At the PET-MAD-S 1.6 (machine-learned potential) level, monoclinic GeSi₂O₆ [C2] (biaxially strained by -2% in the (001) plane) shows an E(ε) − E(0) of 2.834 meV atom⁻¹ and an avg. in-plane stress (+ = tension) of -1.787 GPa. At the PBE level, monoclinic WSnAl₂O₈ [Cm] (under +2.25% shear between [100] and [010]) shows an E(ε) − E(0) of 1.084 meV atom⁻¹ and a stress in shear of 1.274 GPa. According to PET-OMat-S (machine-learned potential), rutile TiO2 [P42/mnm] (at 5 GPa) has an atomic volume of 10.5 Å^3/atom. In the lab, TiO2 (P42/mnm) at ambient pressure shows a volume of 10.40 Å³/atom (diffraction). According to PBEsol, monoclinic PbSn₆Si₃ [Cm] has an E_form of 0.14 eV atom⁻¹. According to LDA, Sc3MnBC3 [Cm] has a N(E) within ~0.2 eV of EF of 0.569 states/eV per atom, a spin polarization ratio near the Fermi energy of -12.04 % and a maximum spin magnetic moment on a single atom of 1.669 μ_B. At the MACE-MPA-0 (machine-learned potential) level, orthorhombic ordered Ge₁.₅Si₁.₅N₄ [Imm2] (biaxially strained by +1.5% in the (100) plane) shows an E(ε) − E(0) of 7.897 meV atom⁻¹ and an avg. in-plane stress (+ = tension) of 8.765 GPa. At the PET-OMAD-S (machine-learned potential) level, orthorhombic ordered Hf₀.₆Zr₀.₄N [Immm] (biaxially strained by +1% in the (100) plane) shows an E(ε) − E(0) of 3.366 meV atom⁻¹ and an avg. in-plane stress (+ = tension) of 4.597 GPa. At the PBE level, tetragonal ZrNbO₄ [P4̄m2] shows a N(E) within ~0.2 eV of EF of 0.646 states/eV per atom.